formula	space group	functional	formation energy per atom [eV atom⁻¹]	experimental value
Tc₃As₇	Im3̄m	r2SCAN meta-GGA	-0.23	-
PbNa₂Cl₄	Pbam	r2SCAN+rVV10	-1.80	-
BaPH	P21/m	r2SCAN+rVV10	-0.92	-
ordered Rb₀.₅K₀.₅AlSi	Pmma	r2SCAN meta-GGA	-0.13	-
GaAg₉TeS₅	P2₁3	r2SCAN+rVV10	-0.24	-
LaTlI	R3̄m	r2SCAN meta-GGA	-1.13	-
Hg₂Rh₄B₃	Amm2	r2SCAN+rVV10	-0.26	-
Tb₂AlC₂H	R3̄m	r2SCAN meta-GGA	-0.54	-
Pb₄Pt	P4/nbm	r2SCAN meta-GGA	-0.17	-
Cu₄CsSb₂	P6₃/mmc	r2SCAN+rVV10	-0.16	-
B2 RuZr	-	r2SCAN meta-GGA	-0.72	formation enthalpy = -137 kJ/mol (calorimetry)
Be₂PoTe	I4̄2d	r2SCAN+rVV10	-0.29	-
PaPt3Ge	I4mm	r2SCAN meta-GGA	-0.84	-
Tm₂SiO₅	C2/c	r2SCAN meta-GGA	-3.73	-
GdTlO₂	R3̄m	r2SCAN meta-GGA	-2.47	-
YTl₂NaF₆	Fm3̄m	r2SCAN meta-GGA	-3.12	-
SnB₂O₅	C2	r2SCAN meta-GGA	-2.12	-
Ba₃RaO₄	I4̄3m	r2SCAN meta-GGA	-2.70	-
SnRb₂Cl₆	Fm3̄m	r2SCAN+rVV10	-1.83	formation enthalpy = -1529 kJ/mol (single crystal, 298 K)
BiTlTe₂	R3̄m	r2SCAN meta-GGA	-0.36	-
Bi(IO3)2Cl	P-1	vdW-DF3-opt2	-0.58	-
Cu₂DySi₂	I4/mmm	r2SCAN meta-GGA	-0.64	-
GaPt₂Lu₅	I4/mcm	r2SCAN meta-GGA	-0.91	-
spinel Ni₂CuS₄	-	DFT (PBE)	-0.32	-